{"compound": "Ag9InSbBi", "space_group": "P3m1", "method": "GGA-PBE", "calculated Eg [eV]": 0.0}
{"compound": "lead tin chloride PbSnCl₄", "system": "isolated sheet, +4% uniaxial strain along a shortest lattice vector", "method": "PW91", "calculated Eg [eV]": 2.4}
{"compound": "Ba2SrHf3O9", "space_group": "P4mm", "system": "on the lattice of Ba2SrTi3O9", "method": "HSEsol", "calculated Eg [eV]": 5.1}
{"compound": "Zn2AsBr", "space_group": "P3m1", "system": "+3% biaxial strain in the (11-20) plane, other dimensions held", "method": "LDA", "calculated Eg [eV]": 0.0}
{"compound": "BiSb₃Se₄Te₂", "system": "isolated sheet, -1.6% biaxial strain in its plane", "method": "r2SCAN+rVV10", "calculated Eg [eV]": 1.2}
{"compound": "w-boron nitride", "space_group": "P6₃mc", "system": "-1.6% biaxial strain in the (11-20) plane", "method": "GLLB-SC", "calculated Eg [eV]": 7.6, "expt.": "unstrained BN (phase not stated): band gap = 6.0 eV"}
{"compound": "aluminum nitride (AlN)", "system": "isolated sheet, +1.6% uniaxial strain along a shortest lattice vector, other dimensions held", "method": "PBE0@PBE", "calculated Eg [eV]": 4.7}
{"compound": "LaNbO4", "space_group": "P-4m2", "system": "on the lattice of YNbO4", "method": "GGA-PBE", "calculated Eg [eV]": 1.1, "expt.": "LaNbO4 (C2/c): optical gap = 4.35 eV (from a fit that allows for excitons, at an unstated temperature, by diffuse reflectance, on a powder)"}
{"compound": "Sn2SiGeO8", "space_group": "Imm2", "method": "GGA-PBEsol", "calculated Eg [eV]": 1.6}
{"compound": "Nb2CN", "space_group": "P4/mmm", "system": "+4.5% shear strain between [001] and [110]", "method": "GGA-PBE", "calculated Eg [eV]": 0.0}
{"compound": "cubic sodium thioantimonate (Na₃SbS₄)", "space_group": "I4̄3m", "system": "+2.25% shear strain between [001] and [110]", "method": "GGA-PBEsol", "calculated Eg [eV]": 1.8}
{"compound": "monoclinic PbGeSiN₄", "space_group": "Pm", "system": "on the lattice of SnGeSiN4", "method": "HSE06@PBE", "calculated Eg [eV]": 1.7}
{"compound": "CaGa2P2", "space_group": "P63/mmc", "system": "at 2 GPa", "method": "HSE06@PBE", "calculated Eg [eV]": 0.8}
{"compound": "2H-copper scandium oxide", "space_group": "P6₃/mmc", "method": "LDA", "calculated Eg [eV]": 2.3, "expt.": "CuScO2 (phase not stated): optical gap = 3.3 eV"}
{"compound": "GaAl3N2P2", "space_group": "Pm", "method": "r²SCAN", "calculated Eg [eV]": 1.1}
{"compound": "monoclinic intermetallic TiTa₅Ru₆", "space_group": "P2/m", "system": "at 3 GPa", "method": "TPSS", "calculated Eg [eV]": 0.0}
{"compound": "HfSi2O6", "space_group": "C222", "system": "+2.4% shear strain between [100] and [001]", "method": "LDA", "calculated Eg [eV]": 4.8}
{"compound": "trigonal ordered In₀.₂₅Al₀.₇₅N", "space_group": "P3m1", "system": "-1.5% biaxial strain in the (0001) plane, other dimensions held", "method": "GGA-PBE", "calculated Eg [eV]": 1.4}
{"compound": "cubic STO", "space_group": "Pm3̄m", "system": "at 4 GPa", "method": "GW (G0W0@PBE)", "calculated Eg [eV]": 3.4, "expt.": "SrTiO3 (Pm-3m) at ambient pressure: band gap = 3.2 eV (powder, photoelectrochemical photocurrent spectrum)"}
{"compound": "Hf3Ge2", "space_group": "P4/mbm", "system": "-2% biaxial strain in the (110) plane", "method": "r²SCAN", "calculated Eg [eV]": 0.0, "expt.": "unstrained Hf3Ge2 (P4/mbm): band gap = 0 eV (metallic, no gap)"}
{"compound": "SnAsSe₃", "system": "isolated sheet", "method": "r²SCAN", "calculated Eg [eV]": 0.8}
{"compound": "tetragonal Ge₂CO₂", "space_group": "I4̄m2", "method": "revPBE+D3(BJ)", "calculated Eg [eV]": 1.5}
{"compound": "LaRu2FeO6", "space_group": "R3", "method": "r²SCAN", "calculated Eg [eV]": 0.0}
{"compound": "hexagonal hafnium rhodium germanide HfRhGe", "space_group": "P6̄2m", "system": "at 8 GPa", "method": "r²SCAN", "calculated Eg [eV]": 0.0}
{"compound": "monoclinic GeCSe₄", "space_group": "Cc", "system": "+3.38% shear strain between [100] and [010]", "method": "HSE06@PBE", "calculated Eg [eV]": 2.0}
{"compound": "tetragonal scandium tantalate (ScTaO₄)", "space_group": "P4̄m2", "method": "rSCAN", "calculated Eg [eV]": 3.0}
{"compound": "corundum-type gallium(III) oxide", "system": "+3% biaxial strain in the (0001) plane", "method": "GW (G0W0@PBE)", "calculated Eg [eV]": 3.8, "expt.": "unstrained Ga2O3 (α, corundum, R-3c): band gap = 5.1 eV"}
{"compound": "CaCoO2", "space_group": "P4/mmm", "method": "HSEsol", "calculated Eg [eV]": 0.0}
{"compound": "cubic ordered MnHg₀.₅Cd₀.₅", "space_group": "Fm3̄m", "method": "GGA-PBE", "calculated Eg [eV]": 0.0}
{"compound": "orthorhombic titanium orthosilicate (TiSiO₄)", "space_group": "Cmmm", "system": "-2.25% uniaxial strain along [100], other dimensions held", "method": "r2SCAN0", "calculated Eg [eV]": 3.8}
{"compound": "cubic intermetallic CaY", "space_group": "Pm3̄m", "system": "-1% uniaxial strain along [110]", "method": "GGA-PBEsol", "calculated Eg [eV]": 0.0}
{"compound": "trigonal ordered Mg₀.₂₅Zn₀.₇₅O", "space_group": "P3m1", "system": "-3% uniaxial strain along [0001]", "method": "LDA", "calculated Eg [eV]": 1.2, "expt.": "Mg0.25Zn0.75O (alloy, P63mc): band gap = 3.83 eV (film, optical absorption)"}